DFT results

* Cr1 Li3 S4 (space group P-43m): LDA formation energy -0.95 eV/atom
* Bi1 Br6 Li1 (space group R-3): WC formation energy -0.71 eV/atom
* Au3Cu3Sn2 (space group Amm2): PET-OMAD-S (machine-learned potential) formation energy -0.03 eV/atom
* BaAl2ZrO6 (space group R32): PW91 (remark: doubtful: it includes the strain energy of another functional's geometry) formation energy -2.98 eV/atom
* Al1 O3 Sc1 (space group Pm-3m): LDA (remark: doubtful: it includes the strain energy of another functional's geometry) formation energy -3.30 eV/atom
* SrZrGa2Pb2 (space group Amm2): PET-OMat-S (machine-learned potential) formation energy -0.24 eV/atom
* YSc2In2N5 (space group R-3m): MACE-MPA-0 (machine-learned potential) formation energy -0.99 eV/atom
* Al1 Fe1 O3 (space group R3c): r2SCAN (remark: not the ground state) formation energy -2.46 eV/atom
* Bi1 F6 Hg1 K2 (space group Fm-3m): PET-MAD-S 1.6 (machine-learned potential) formation energy -2.32 eV/atom
* C1 Hf1 Si1 Sn1 (space group P3m1): PET-MAD-S 1.6 (machine-learned potential) formation energy 0.62 eV/atom
* Pb2TiNbO6 (space group P4/mmm): PBE (remark: doubtful: it includes the strain energy of another functional's geometry) formation energy -2.23 eV/atom
* rock-salt BaSe (space group Fm-3m): PBE formation energy -2.06 eV/atom [measured: formation enthalpy = -89 kcal/mol (298.15 K)]
* C2 Hf1 Mo2 Si1 (space group P3m1): PBE formation energy -0.21 eV/atom
* Fe2Co3Ni3 (space group Pmc21): LDA (remark: doubtful: it includes the strain energy of another functional's geometry) formation energy -0.02 eV/atom
* ordered FeGe0.25Si0.75 (space group R3): optB86b-vdW (remark: doubtful: it includes the strain energy of another functional's geometry) formation energy -0.39 eV/atom
* B1 Nb1 O4 (space group I41/amd): r2SCAN formation energy -2.80 eV/atom
* Ge1 Ir3 Pd1 Si3 (space group Pm): PET-OMat-S (machine-learned potential) formation energy -0.59 eV/atom
* paraelectric LiNbO3: PBE (remark: doubtful: it includes the strain energy of another functional's geometry) formation energy -2.53 eV/atom [measured: LiNbO3 (rhombohedral, R3c): formation enthalpy = -1342 kJ/mol (powder, 298 K, oxide melt solution calorimetry with thermochemical cycle)]
* LiIrAl2 (space group Fm-3m): optB88-vdW (remark: doubtful: it includes the strain energy of another functional's geometry) formation energy -0.73 eV/atom
* Al2 Ga1 O6 Y1 (space group R3): r2SCAN formation energy -3.12 eV/atom
* SrAl2SnO6 (space group R32): LAK (remark: doubtful: it includes the strain energy of another functional's geometry) formation energy -2.72 eV/atom
* ordered PtGe0.25Si0.75 (space group Pmc21): rSCAN (remark: doubtful: it includes the strain energy of another functional's geometry) formation energy -0.61 eV/atom
* Mg1 Mn1 Sn2 Tm1 (space group P4/nmm): PBE formation energy -0.14 eV/atom
* Ge3 La5 (space group P63/mcm): SevenNet-l3i5 (machine-learned potential) formation energy -0.72 eV/atom